DFT results

formula & space group & case & experiment & functional & remark & result \\
\hline
Ca4IrO6 & R-3c & S substituting for O, 1 in 24 & - & HSE06 hybrid DFT & - & calculated widest DOS gap near the Fermi level E$_{F}$ 1.917 eV; calculated electronic gap between occupied and empty levels 1.248 eV; net μ$_{spin}$ per cell 4 μB; largest local spin magnetic moment μ$_{spin}$ 0.588 μB \\
hexagonal MgMoN$_{2}$ & P6$_{3}$/mmc & Mn-on-Mg substitution (Mn$_{\mathrm{Mg}}$), 25% Mn doping & - & HSE06 hybrid DFT & - & calculated widest DOS gap near the Fermi level E$_{F}$ 1.061 eV; calculated electronic gap between occupied and empty levels 1.061 eV; net μ$_{spin}$ per cell 5 μB; largest local spin magnetic moment μ$_{spin}$ 4.324 μB \\
rhombohedral Sc$_{2}$Zn$_{2}$O$_{5}$ & R3m & neutral O vacancy defect (Vac$_{\mathrm{O}}$) (site 1 of 5), periodic cell with 36 atoms & - & RS-DDH & doubtful & calculated widest DOS gap near the Fermi level E$_{F}$ 2.337 eV \\
MgZn2O3 & I4/mmm & Al substituting for Zn, 10% Al & MgZn2O3 (alloy, P63mc): band gap 3.99 eV (film, optical transmission) & HSE06 hybrid DFT & - & calculated widest DOS gap near the Fermi level E$_{F}$ 2.929 eV; calculated electronic gap between occupied and empty levels 0.000 eV \\
trigonal NaCuClI & P3m1 & neutral Cu vacancy defect (Vac$_{\mathrm{Cu}}$), periodic cell with 36 atoms & - & HSE06 hybrid DFT & - & calculated widest DOS gap near the Fermi level E$_{F}$ 3.248 eV; calculated electronic gap between occupied and empty levels 0.000 eV \\
tetragonal MgAg$_{2}$SiS$_{4}$ & I$\bar{4}$2m & neutral Mg vacancy defect (Vac$_{\mathrm{Mg}}$), periodic cell with 32 atoms & - & HSE06 hybrid DFT & - & calculated widest DOS gap near the Fermi level E$_{F}$ 2.014 eV; calculated electronic gap between occupied and empty levels 0.000 eV; net μ$_{spin}$ per cell 2 μB; largest local spin magnetic moment μ$_{spin}$ 0.157 μB \\
monoclinic Cd$_{5}$ZnS$_{2}$Se$_{4}$ & Cm & - & - & HSE06 hybrid DFT & - & calculated widest DOS gap near the Fermi level E$_{F}$ 1.773 eV; calculated electronic gap between occupied and empty levels 1.773 eV \\
tetragonal Pb$_{7}$SeTe$_{6}$ & I4/mmm & neutral Te vacancy defect (Vac$_{\mathrm{Te}}$) (site 3 of 3), periodic cell with 28 atoms & - & HSE06 hybrid DFT & - & calculated widest DOS gap near the Fermi level E$_{F}$ 0.614 eV; calculated electronic gap between occupied and empty levels 0.614 eV \\
monoclinic Zn$_{2}$PN$_{3}$ & Cm & - & Zn2PN3 (Cmc21): band gap 3.7 eV (powder, diffuse reflectance) & AM05 & - & calculated widest DOS gap near the Fermi level E$_{F}$ 2.968 eV; calculated electronic gap between occupied and empty levels 2.968 eV \\
K3B6O10Cl & R3m & neutral B vacancy (3-fold site), 60-atom cell & - & HSE06 hybrid DFT & - & calculated widest DOS gap near the Fermi level E$_{F}$ 3.436 eV; calculated electronic gap between occupied and empty levels 2.604 eV; net μ$_{spin}$ per cell 1 μB; largest local spin magnetic moment μ$_{spin}$ 0.648 μB \\
BeCd3Zn2Te6 & P1 & neutral Te vacancy (site 4 of 6), 24-atom cell & - & DFT-LDA & - & calculated widest DOS gap near the Fermi level E$_{F}$ 1.106 eV; calculated electronic gap between occupied and empty levels 1.106 eV \\
Cs3KAu2P2 & Pm & neutral Li interstitial, 32-atom cell & - & HSE06 hybrid DFT & - & calculated widest DOS gap near the Fermi level E$_{F}$ 1.410 eV; calculated electronic gap between occupied and empty levels 0.000 eV \\
rhombohedral ScAgSe$_{2}$ & R3m & - & - & DD-RSH-CAM & - & calculated widest DOS gap near the Fermi level E$_{F}$ 2.059 eV; calculated electronic gap between occupied and empty levels 2.059 eV \\
Mg4HfSnO8 & F-43m & neutral O vacancy (next to 3 Mg and 1 Sn), 28-atom cell & - & DD-r²SCANH & - & calculated widest DOS gap near the Fermi level E$_{F}$ 4.159 eV; calculated electronic gap between occupied and empty levels 4.159 eV \\
wolframite-type ScTaO$_{4}$ & - & Te-on-Sc substitution (Te$_{\mathrm{Sc}}$), site fraction 1/8 & - & TM & - & calculated widest DOS gap near the Fermi level E$_{F}$ 2.326 eV; calculated electronic gap between occupied and empty levels 0.754 eV \\
monoclinic SrBi$_{2}$O$_{4}$ & C2/m & Pd-on-Bi substitution (Pd$_{\mathrm{Bi}}$) (site 2 of 2), site fraction 1/8 & - & DSH & doubtful & calculated widest DOS gap near the Fermi level E$_{F}$ 3.061 eV \\